Simulation summary

Calculations on rutile SnO2 (#136) (+3% biaxial strain in the (001) plane) with DFT (LDA) yield a unit-cell edge length a of 4.872 angstrom, a lattice constant c of 3.138 angstrom, a ρ_calc of 6.720 g/cm^3, an average nearest-neighbor distance of 2.060 angstrom, a shortest bond length from O to its first coordination sphere of 2.060 angstrom and a maximum first-shell O–neighbour separation r_max of 2.111 angstrom. Experimentally, unstrained SnO2 (rutile, P42/mnm) has a = 4.734, c = 3.185 Å. Experimentally, unstrained SnO2 (tetragonal, P42/mnm) has a density of 6950 kg/m³ (293 K). Calculations on Si5C7 (#38) with r2SCAN+rVV10 yield a unit-cell edge length a of 6.822 angstrom, a b-axis lattice constant of 2.847 angstrom, a lattice constant c of 16.44 angstrom, a ρ_calc of 2.335 g/cm^3, an average nearest-neighbor distance of 1.605 angstrom and a shortest bond length from C to its first coordination sphere of 1.452 angstrom. Calculations on Li4BaMgSi2 (#25) (-3.6% biaxial strain in the (100) plane) with DFT-PBEsol yield a unit-cell edge length a of 4.554 angstrom, a b-axis lattice constant of 6.030 angstrom, a lattice constant c of 5.631 angstrom, a ρ_calc of 2.637 g/cm^3, an average nearest-neighbor distance of 2.667 angstrom and a shortest bond length from Mg to its first coordination sphere of 2.887 angstrom. Calculations on beta-pyrochlore CsW2O6 with DFT-PBE yield a unit-cell edge length a of 10.43 angstrom, a ρ_calc of 6.990 g/cm^3 and an average nearest-neighbor distance of 2.094 angstrom. When CsW2O6 (Fd-3m) is measured, a = 10.321 Å (single crystal, 250 K, synchrotron single-crystal X-ray diffraction). With DFT-PBEsol, we obtain for RbCaInP2 (P-4m2) (-2.4% biaxial strain in the (001) plane) a unit-cell edge length a of 4.510 angstrom, a lattice constant c of 7.896 angstrom, a ρ_calc of 3.126 g/cm^3, an average nearest-neighbor distance of 2.830 angstrom, a shortest bond length from P to its first coordination sphere of 2.704 angstrom and a maximum first-shell P–neighbour separation r_max of 2.704 angstrom. With DFT-PBE, we obtain for Mg5Zn2O7 (I4/mmm) a unit-cell edge length a of 3.025 angstrom, a lattice constant c of 29.89 angstrom, a ρ_calc of 4.422 g/cm^3, an average nearest-neighbor distance of 2.125 angstrom, a shortest bond length from Mg to its first coordination sphere of 2.105 angstrom and a maximum first-shell Mg–neighbour separation r_max of 2.139 angstrom. Calculations on Li2AgHF2 (P-3m1) (-0.75% biaxial strain in the (0001) plane) with DFT-PBEsol yield a unit-cell edge length a of 2.888 angstrom, a lattice constant c of 8.191 angstrom, a ρ_calc of 4.513 g/cm^3, an average nearest-neighbor distance of 2.076 angstrom, a shortest bond length from H to its first coordination sphere of 2.049 angstrom and a maximum first-shell H–neighbour separation r_max of 2.049 angstrom. With DFT-PBEsol, we obtain for HfZr2C2N (P3m1) a unit-cell edge length a of 3.264 angstrom, a lattice constant c of 7.996 angstrom, a ρ_calc of 8.979 g/cm^3 and an average nearest-neighbor distance of 2.284 angstrom. Calculations on a sheet of AgGaBr4 with DFT-PBE yield a unit-cell edge length a of 3.878 angstrom, a b-axis lattice constant of 7.084 angstrom, an average nearest-neighbor distance of 2.614 angstrom and a z_max − z_min of the atomic positions of 3.029 angstrom. With PBE+D3(BJ), we obtain for SbI3Cl8 (#2) (-0.5% uniaxial strain along [100]) a unit-cell edge length a of 7.071 angstrom, a b-axis lattice constant of 7.131 angstrom, a lattice constant c of 7.703 angstrom, a ρ_calc of 3.421 g/cm^3, an average nearest-neighbor distance of 2.448 angstrom and a shortest bond length from I to its first coordination sphere of 2.386 angstrom. Experiment gives SbI3Cl8 (P-1) a = 7.09 Å (single crystal, single-crystal X-ray diffraction, on the paper's own axes). Calculations on MgZnO2 (R3m) with DFT-PBE yield a unit-cell edge length a of 3.270 angstrom, a lattice constant c of 15.91 angstrom, a ρ_calc of 4.114 g/cm^3, an average nearest-neighbor distance of 1.991 angstrom and a smallest separation between any zinc atom and another atom of 2.001 angstrom. With PBE+D3(BJ), we obtain for NbWTa2Se8 (#156) (at 6 GPa) a unit-cell edge length a of 3.318 angstrom, a lattice constant c of 24.15 angstrom, a ρ_calc of 9.164 g/cm^3, an average nearest-neighbor distance of 2.553 angstrom and a Ta-site bond length averaged over the 6 nearest neighbours of 2.562 angstrom. Calculations on Y3C2I (P-3m1) with DFT-PBE yield a unit-cell edge length a of 3.735 angstrom, a lattice constant c of 10.44 angstrom, a ρ_calc of 5.499 g/cm^3 and an average nearest-neighbor distance of 2.614 angstrom. Calculations on Pd2Ag7Cu3Sn4 (#6) with DFT-PBEsol yield a unit-cell edge length a of 5.756 angstrom, a b-axis lattice constant of 4.595 angstrom, a lattice constant c of 10.10 angstrom, a ρ_calc of 10.16 g/cm^3, an average nearest-neighbor distance of 2.767 angstrom and a lattice parameter β (conventional cell) of 90.29 degrees. With rev-vdW-DF2, we obtain for hexagonal BN a unit-cell edge length a of 2.511 angstrom, a lattice constant c of 6.564 angstrom, a ρ_calc of 2.299 g/cm^3 and an average nearest-neighbor distance of 1.450 angstrom. When it is measured, a = 2.504, c = 6.674 Å (hexagonal, graphite-like) and the density is 2.3 g/cm³ (hexagonal, theoretical full density). Calculations on NaOH (Pbcm) (-0.75% biaxial strain in the (010) plane) with DFT-PBEsol yield a unit-cell edge length a of 3.068 angstrom, a b-axis lattice constant of 6.052 angstrom, a lattice constant c of 6.157 angstrom, a ρ_calc of 2.324 g/cm^3, an average nearest-neighbor distance of 1.441 angstrom and a shortest bond length from H to its first coordination sphere of 0.988 angstrom. Experiment gives unstrained NaOH (Cmcm) a density of 2.03 g/cm³. With DFT-r2SCAN, we obtain for WSiC2 (#8) (+1% uniaxial strain along [100]) a unit-cell edge length a of 27.18 angstrom, a b-axis lattice constant of 3.079 angstrom, a lattice constant c of 5.583 angstrom, a ρ_calc of 8.400 g/cm^3, an average nearest-neighbor distance of 1.922 angstrom and a shortest bond length from C to its first coordination sphere of 1.833 angstrom. Calculations on InGa5As6 (#156) (-1% uniaxial strain along [0001]) with DFT-PBEsol yield a unit-cell edge length a of 4.042 angstrom, a lattice constant c of 19.84 angstrom, a ρ_calc of 5.399 g/cm^3, an average nearest-neighbor distance of 2.457 angstrom, a shortest bond length from As to its first coordination sphere of 2.433 angstrom and a maximum first-shell As–neighbour separation r_max of 2.614 angstrom. With DFT-PBEsol, we obtain for La2ScAlO6 (#123) (at 1.5 GPa) a unit-cell edge length a of 3.917 angstrom, a lattice constant c of 7.707 angstrom, a ρ_calc of 6.260 g/cm^3, an average nearest-neighbor distance of 2.064 angstrom, a shortest bond length from La to its first coordination sphere of 2.705 angstrom and a maximum first-shell La–neighbour separation r_max of 2.790 angstrom. With DFT-PBEsol, we obtain for ordered Hf0.25Zr0.25Ti0.5N (#8) (-1.5% uniaxial strain along [010]) a unit-cell edge length a of 10.32 angstrom, a b-axis lattice constant of 3.052 angstrom, a lattice constant c of 5.398 angstrom, a ρ_calc of 8.362 g/cm^3, an average nearest-neighbor distance of 2.137 angstrom and a shortest bond length from N to its first coordination sphere of 2.104 angstrom. With DFT-PBEsol, we obtain for MnTe (#225) (remark: not the ground state) a unit-cell edge length a of 5.590 angstrom, a ρ_calc of 6.940 g/cm^3, an average nearest-neighbor distance of 2.795 angstrom, a shortest bond length from Te to its first coordination sphere of 2.795 angstrom and a maximum first-shell Te–neighbour separation r_max of 2.795 angstrom. When MnTe (α, NiAs type, P63/mmc) is measured, the density is 6.062 g/cm³ (298 K, X-ray unit cell volume). With DFT-PBEsol, we obtain for ordered Sn0.25Ge0.75 (#156) a unit-cell edge length a of 4.155 angstrom, a lattice constant c of 20.61 angstrom, a ρ_calc of 5.442 g/cm^3 and an average nearest-neighbor distance of 2.519 angstrom. Calculations on NiW (#123) with DFT-PBEsol yield a unit-cell edge length a of 2.650 angstrom, a lattice constant c of 3.690 angstrom, a ρ_calc of 15.55 g/cm^3, an average nearest-neighbor distance of 2.629 angstrom, a shortest bond length from Ni to its first coordination sphere of 2.629 angstrom and a maximum first-shell Ni–neighbour separation r_max of 2.650 angstrom. With DFT-PBE, we obtain for SrHfRu2Ge2 (Pmn21) (-1% uniaxial strain along [010]) a unit-cell edge length a of 4.437 angstrom, a b-axis lattice constant of 7.331 angstrom, a lattice constant c of 7.141 angstrom, a ρ_calc of 8.773 g/cm^3, an average nearest-neighbor distance of 2.609 angstrom and a shortest bond length from Ru to its first coordination sphere of 2.496 angstrom.